{"formula": "ZnIn₂SnP₄", "sg": "I4̄2m", "xc": "HSE06", "theoretical band gap [eV]": 1.46}
{"formula": "zirconium tritelluride", "sg": "P3̄m1", "xc": "r2SCAN+rVV10", "theoretical least direct gap [eV]": 0.50}
{"formula": "Y₁₂O₁₁(O₂)₇", "sg": "P1", "case": "face: (1 1 -5)", "xc": "r2SCAN+rVV10", "share of the equilibrium shape on its main form of face [%]": 53, "share of the equilibrium shape on {11−5} [%]": 24}
{"formula": "In₂Al₄As₆H", "sg": "C2", "xc": "r2SCAN+rVV10", "density [g/cm³]": 4.48, "cohesive energy [eV/atom]": 3.48, "states at Fermi level [per eV per atom]": 0.418}
{"formula": "Th₂GeO₂S", "sg": "P4/nmm", "xc": "r²SCAN", "density [g/cm³]": 8.75, "energy above competing phases [meV/atom]": 92, "cohesive energy [eV/atom]": 6.87, "states at Fermi level [per eV per atom]": 0.14}
{"formula": "MgSbF₅", "sg": "P2₁/c", "xc": "a hybrid's calculation of manganese's light (HSE06 ΔSCF on r2SCAN+U's structure, scaled to measurement)", "energy of Mn²⁺'s emission [eV]": 2.14}
{"formula": "HP3-silicon disulfide", "xc": "r2SCAN+rVV10", "volume [Å³/atom]": 21.7, "observed": "volume 21.34 Å³/atom (diffraction)"}
{"formula": "NaLiAl₂Te₄", "sg": "Pc", "xc": "r²SCAN", "shear modulus [GPa]": 11, "Young's modulus [GPa]": 28}